According to DFT (r2SCAN), FePt₅Ga₂ (space group Cmmm, No. 65) has an E_f of -0.50 eV per atom.
According to DFT (r2SCAN), CaY₂H₆ (space group I4/mmm, No. 139) has a net spin moment of 0.00 μB/atom.
According to DFT (r2SCAN), NaGaSi₂O₆ (space group P4̄, No. 81) has a V/N of 14.5 Å³/atom. In the lab, NaGaSi2O6 (C2/c) shows a volume of 10.40 Å³/atom (145 K, diffraction).
According to hybrid DFT (HSE06), YAg₂BiSe₄ (space group Imma, No. 74) has a calculated E_g (direct) of 1.76 eV.
According to DFT (r2SCAN), Rb₃TaTe₅ (space group P6₃/m, No. 176) has a V/N of 37.7 Å³/atom.
According to r²SCANh, Li₂MgS₂ (space group P3̄m1, No. 164) has a calculated E_g (direct) of 4.99 eV, a calculated density of 2.12 g/cm³ and an energy relative to competing phases of 24 meV/atom.
At the DFT (r2SCAN) level, Mn₆Si₅ (space group Ibam, No. 72) shows a V/N of 12.3 Å³/atom.
According to r²SCAN+U, Sr3MnFeO7 (space group I4mm) has a V/N of 12.3 Å³/atom.
At the r²SCAN+D4 level, SiH₂Cl₂ (space group Cmc2₁, No. 36) shows a V/N of 22.3 Å³/atom.
At the r²SCAN+rVV10 level, PbGeTeO6 (space group P312) shows a V/N of 13.6 Å³/atom.
At the r²SCAN+rVV10 level, Rb₂LiCuCl₆ (space group P3̄m1, No. 164) shows a net spin moment of 0.00 μB/atom.
At the DFT (r2SCAN) level, Ga₃Te₂Se (space group C2/m, No. 12) shows a net spin moment of 0.00 μB/atom.
According to r²SCAN+rVV10, Cs₂InNbSe₄ (space group C2, No. 5) has a net spin moment of 0.00 μB/atom.
According to hybrid DFT (HSE06), LiCuRuF6 (space group C2) has a calculated E_g of 2.12 eV.
At the DFT (PBE) level, YTiOs (space group P4/nmm, No. 129) shows a calculated density of 8.65 g/cm³, an energy relative to competing phases of 149 meV/atom, an E_coh of 6.28 eV per atom and a density of states at the Fermi level of 1.63 per eV per atom.
At the hybrid DFT (HSE06) level, RaBaW₂O₈ (space group I4̄, No. 82) shows a V/N of 17.5 Å³/atom.